Computed values

* trigonal Hf2ZrS3Se3 (space group P3m1, No. 156), ε_biax = -0.75% in the (0001) plane: rev-vdW-DF2 (remark: doubtful: the gap is so narrow that the bands may be crossed or inverted) calculated smallest direct gap 0.731 eV
* monoclinic Ga2Al2P3Sb (space group Pm, No. 6): rSCAN calculated smallest direct gap 0.895 eV
* zinc-blende ZnS (space group F-43m), +2.4% biaxial strain in the (001) plane, other dimensions held: GLLB-SC calculated smallest direct gap 3.399 eV; vs measured: unstrained ZnS (sphalerite, F-43m): band gap 3.7 eV (0 K)
* monoclinic zinc metasilicate (space group C2/m, No. 12), uniaxial [010] strain of +1%: HSE06@PBE calculated smallest direct gap 4.553 eV
* Zn2SeTe (space group P3m1): WC calculated smallest direct gap 0.504 eV; vs measured: ZnSe0.5Te0.5 (alloy, F-43m): band gap 2.3 eV
* monoclinic GaAlO3 (space group Cm, No. 8), ε_biax = +0.75% in the (001) plane: GGA-PBEsol calculated smallest direct gap 3.150 eV; vs measured: GaAlO3 (alloy, R-3c): band gap 6.45 eV (film, XPS energy-loss onset)
* Li4SrSe2Br2 (space group P4/mmm), +0.75% uniaxial strain along [110]: PW91 calculated smallest direct gap 2.740 eV
* Ba3GeS4 (space group Pm-3m): B3LYP calculated smallest direct gap 2.367 eV
* monoclinic GaAl2P3 (space group Cc, No. 9), ε_biax = +3.6% in the (010) plane: GLLB-SC calculated smallest direct gap 2.961 eV
* beta-indium(II) selenide (space group P6_3/mmc, No. 194): HSE06 hybrid DFT calculated smallest direct gap 1.159 eV; vs measured: band gap 1.34 eV (as the energy of the lowest free exciton, at 17 K, by optical absorption, on a single crystal)
* monoclinic SnGeSi2O8 (space group Pm, No. 6), uniaxial [001] strain of +1.6%: PBE0@PBE calculated smallest direct gap 4.976 eV
* YAl3N4 (space group P3m1), on the lattice of InAl3N4: GW (G0W0@PBE) calculated smallest direct gap 3.653 eV
* wurtzite beryllium monosulfide: r2SCAN meta-GGA calculated smallest direct gap 5.640 eV
* monoclinic Cd2ZnCl6 (space group C2/m, No. 12), ε_biax = -0.8% in the (010) plane: DFT-LDA calculated smallest direct gap 3.721 eV
* tungsten(IV) telluride, isolated sheet, biaxially strained in plane by +1%: r2SCAN meta-GGA calculated smallest direct gap 1.019 eV
* rhombohedral CuAlC2O6 (space group R-3, No. 148), ε_biax = +0.75% in the (0001) plane: HSE03 calculated smallest direct gap 3.211 eV